First-principles data

PET-MAD-S 1.6 (machine-learned potential) gives AuCu3-type LuPd3 a volume of 16.6 Å³/atom. Measurements on it find a volume of 16.43 Å³/atom (diffraction).

GGA-PBEsol predicts that Pd4GeSi (P-6m2) has a volume of 14.2 Å³/atom.

SevenNet-0 (machine-learned potential) predicts that La2IrSn4 (#38) (+2% biaxial strain parallel to (010)) has a volume of 27.7 Å³/atom.

SevenNet-l3i5+D3(BJ) (machine-learned potential) gives HgCd3S2Se2 (#156) (+1% biaxial strain parallel to (0001)) a volume of 27.5 Å³/atom.

PET-OMat-S+D3(BJ) (machine-learned potential) predicts that SnGe3O8 (#12) has a volume of 10.3 Å³/atom.

MACE-MPA-0 (machine-learned potential) gives SiGe (#38) a volume of 21.7 Å³/atom.

PBE+U predicts that Mg2Co2Nb2O9 (P-3c1) has a volume of 11.2 Å³/atom.

PET-MAD-S 1.6 (machine-learned potential) gives rutile iridium oxide a volume of 10.6 Å³/atom. Measurements on it find a volume of 10.68 Å³/atom (diffraction).

SevenNet-0 (machine-learned potential) gives MoPAs (#8) (+2.4% uniaxial deformation along [100]) a volume of 16.0 Å³/atom.

GGA-PBEsol predicts that barium zirconium selenide (#194) has a volume of 27.1 Å³/atom.

PET-OMAD-S (machine-learned potential) predicts that KRbFBr (#47) has a volume of 26.5 Å³/atom.

EAM (force field) gives Pt2AuAg (#25) a volume of 15.7 Å³/atom.